* intermetallic Ni2AuSn [P4/mmm], +3.6% biaxial strain in the (001) plane: PET-OMat-S (machine-learned potential) atomic volume 15.0 Å^3/atom
* intermetallic Mo2IrCo [P3m1], +1% biaxial strain in the (0001) plane: LDA calculated band gap Eg 0.00 eV
* Nb4AsP3 [Cm], -0.8% biaxial strain in the (100) plane: PET-MAD-S 1.6 (machine-learned potential) atomic volume 16.2 Å^3/atom
* AuGaPAs [Pm]: PBE ΔHf -0.06 eV per atom
* W3MoSe8 (tungsten molybdenum selenide) [P-6m2], +1% biaxial strain in the (0001) plane: GFN1-xTB (tight binding) calculated direct band gap 1.201 eV
* Sb2Ge3O9, 2D slab: r2SCAN conduction band minimum below the vacuum level 1.99 eV
* Mg4HfSnO8 [P2/m]: SevenNet-l3i5 (machine-learned potential) (remark: without LO-TO splitting) maximum zone-center phonon frequency (no LO-TO splitting) 678 cm-1
* Pb2SSe, sheet: LAK (remark: doubtful) ionization energy 4.74 eV
* intermetallic V3Fe3Sn2 [P-6m2], +3% uniaxial strain along [0001]: PBE total magnetic moment per atom 0.75 μB per atom
* Zn2SnBr6 (zinc tin bromide), 2D slab: PBE average nearest-neighbor distance 2.672 Å, height difference Δz between the highest and lowest atoms 3.242 Å, a 3.944 Å, cell parameter along the b axis 21.08 Å, average nearest-neighbor distance at the 6-coordinate Zn site 2.669 Å
* HfSnO4 [Cmmm], +1% biaxial strain in the (001) plane: GW (G₀W₀@PBE) calculated direct band gap 3.822 eV
* Pb3C2Ge [P3m1]: PET-OMat-S (machine-learned potential) lowest zone-center optical phonon frequency (negative if imaginary) 11.92 cm-1
* CuZnPI [Pmm2], at 1 GPa: vdW-DF-C09 atomic volume 23.1 Å^3/atom
* tetrataenite (FeNi), +2% biaxial strain in the (001) plane: PET-OMat-S (machine-learned potential) elastic strain energy 5.332 meV per atom, mean in-plane stress (negative in compression) 3.685 GPa
* LiCuO (lithium copper oxide) [I4/mmm]: PBE ΔHf -1.22 eV per atom [measured: formation enthalpy -391.1 kJ/mol (powder, 298 K, HCl solution calorimetry at room temperature)]
* scheelite-type NaO4I [I41/a]: GW (G₀W₀@PBE) calculated band gap Eg 4.32 eV
* intermetallic TaAl5 [P6322]: WC atomic volume 16.1 Å^3/atom
* simple cubic Se, at 4.5 GPa: PBEsol atomic volume 20.6 Å^3/atom [measured: Se (P21/c) at ambient pressure: volume 29.81 Å³/atom (299 K, diffraction)]
* In2AlAs3 (indium aluminum arsenide) [Cc], -2% biaxial strain in the (010) plane: PBEsol distance from arsenic to the furthest atom in its first coordination sphere 2.628 Å, lattice strain Δd/d0 of the (010) planes 1.504 %
* cubic SrSnO3 [Pm-3m]: PBEsol atomic volume 13.5 Å^3/atom [measured: SrSnO3 (Pnma): volume 13.13 Å³/atom (diffraction)]
* Rb3CoSi4 (rubidium cobalt silicide) [Pmmn]: PBE total magnetic moment per atom 0.17 μB per atom
* hawleyite (CdS), +3% biaxial strain in the (111) plane: TPSS directionally averaged hole effective mass (harmonic mean) 0.376 m0, elastic strain energy 13.23 meV per atom, mean in-plane stress (negative in compression) 2.649 GPa [measured: unstrained CdS (wurtzite, zincblende): hole mass 0.8 m_e (300 K)]
* α-SnSe: rVV10 lowest zone-center optical phonon frequency (negative if imaginary) 23.70 cm-1
* W3VS8 (tungsten vanadium sulfide) [P-6m2], -2.25% biaxial strain in the (0001) plane: PBE+D3(BJ) lattice strain Δd/d0 of the (0001) planes 0.775 %
* LuScTa2O8 [P2], +1.6% biaxial strain in the (001) plane: PBE atomic volume 12.5 Å^3/atom
* NiPS3 [C2/m], +2.4% uniaxial strain along [010]: PBE+D3(BJ) (remark: not the ground state; doubtful: the average over energy may be far from the value at the Fermi level itself, and can even change the other way) electronic density of states near the Fermi level (within about 0.2 eV) 0.292 states/eV per atom
* Cu2HgBr4 (copper mercury bromide) [I-42m]: LDA bulk elastic modulus 26 GPa
* TiSi3C4 [P-4m2], +2.4% uniaxial strain along [001], other dimensions held: PBEsol average nearest-neighbor distance 1.922 Å, minimum first-shell coordination distance d_min of Ti 2.029 Å, distance from titanium to the furthest atom in its first coordination sphere 2.029 Å
* NaTl-type LiIn: MACE-MPA-0 (machine-learned potential) atomic volume 20.3 Å^3/atom [measured: volume 19.53 Å³/atom (diffraction)]
* Ca2HgSb (calcium mercury antimonide) [Fm-3m]: LDA atomic volume 25.3 Å^3/atom
* MoP [P-6m2], +3.6% uniaxial strain along [11-20], other dimensions held: LDA electronic density of states near the Fermi level (within about 0.2 eV) 0.452 states/eV per atom, average band velocity magnitude at EF 5.552 10⁵ m/s
* Ti4MoN5 (titanium molybdenum nitride) [R-3m]: PET-OMAD-S (machine-learned potential) C44 180.2 GPa, isotropic Poisson ratio (VRH) 0.292, longitudinal wave speed cL in a polycrystal 8.584 km/s, S-wave velocity of the polycrystalline material 4.652 km/s, Debye temperature ΘD from the average sound velocity 732.6 K